| Formula | Space group | System | measured | Functional | Remark | Result |
|---|---|---|---|---|---|---|
| trigonal ordered Sn0.25Ge0.75 | P3m1 | - | - | GGA-PBEsol | - | lattice constant a 4.168 Å; lattice constant c 13.67 Å; density 5.436 g/cm³; mean distance to the nearest neighbour 2.524 Å; shortest distance from Ge to its first shell of neighbours 2.465 Å; longest distance from Ge to its first shell of neighbours 2.659 Å |
| monoclinic In3Ga3As4Sb2 | Cm | - | - | GGA-PBEsol | - | energy of formation -0.2 eV/atom |
| rhombohedral ordered Cd0.125Zn0.875Te | R3m | biaxially strained by +1% in the (0001) plane | - | PET-OMAD-S (machine-learned potential) | - | volume 29 Å³/atom |
| ScCoH2 | Pmmm | - | - | LDA | doubtful: it includes the strain energy of another functional's geometry | energy of formation -0.4 eV/atom |
| tetragonal AuIn3 | P4_2/mnm | - | - | LDA | - | calculated band gap 0.0 eV |
| rocksalt GeSe | - | - | GeSe (Pnma): volume = 22.57 Å³/atom (diffraction) | MACE-MPA-0 (machine-learned potential) | - | volume 23 Å³/atom |
| wurtzite GeC | - | under 3 GPa | - | GGA-PBEsol | - | volume 12 Å³/atom |
| rhombohedral HfNbCN | R3m | +3% axial strain in the [1-100] direction | - | r²SCAN | - | density of states within about 0.2 eV of the Fermi level 0.332 states/eV per atom; mean Fermi velocity 6.613 10⁵ m/s; energy relative to the unstrained cell 13.73 meV/atom; uniaxial stress, positive in tension 12.82 GPa |
| trigonal S | P3_221 | biaxially strained by +1.5% in the (0001) plane | unstrained S (orthorhombic S8, Fddd): highest zone-centre phonon = 470 cm⁻¹ (powder, Raman) | r2SCAN+D3(BJ) | without LO-TO splitting | top optical phonon 508 cm-1 |
| MnP-type FeAs | Pnma | biaxially strained by -1.5% in the (001) plane | - | GGA-PBEsol | - | longest distance from Fe to its first shell of neighbours 2.465 Å; strain normal to the (001) plane 1.272 % |
| orthorhombic TaWMo | Fmm2 | - | - | PET-OMat-S (machine-learned potential) | - | volume 17 Å³/atom |
| SiO2 | P6222 | +2.4% biaxial strain in the (10-10) plane | unstrained SiO2 (β-quartz, P6222): a = 4.999, c = 5.459 Å, density = 2.53 g/cm³ (high-temperature phase) | GGA-PBEsol | - | lattice constant c 5.722 Å; density 2.321 g/cm³; mean distance to the nearest neighbour 1.633 Å; shortest distance from Si to its first shell of neighbours 1.631 Å; longest distance from Si to its first shell of neighbours 1.641 Å; strain normal to the (10-10) plane -2.546 % |
| orthorhombic Au2AgGe | Amm2 | - | - | GGA-PBEsol | - | volume 17 Å³/atom |
| A15 Nb3Sb | - | - | a = 5.262 Å (A15), density = 9.126 g/cm³ (β-W) | r²SCAN | - | lattice constant a 5.281 Å; density 9.032 g/cm³; mean distance to the nearest neighbour 2.718 Å; shortest distance from Nb to its first shell of neighbours 2.640 Å; longest distance from Nb to its first shell of neighbours 3.234 Å |
| trigonal HfAsI | P3m1 | - | - | PBE+D3(BJ) | - | hole mass (harmonic mean over directions) 1.132 m_e; shear modulus (Hill average) 23.77 GPa; Young's modulus (Hill average) 57.21 GPa; elastic constant C11 92.03 GPa; elastic constant C12 19.76 GPa |
| B2 NiAl | Pm-3m | biaxially strained by -0.8% in the (110) plane | - | GGA-PBEsol | - | lowest optical phonon at the zone centre (negative if imaginary) 300.1 cm⁻¹ |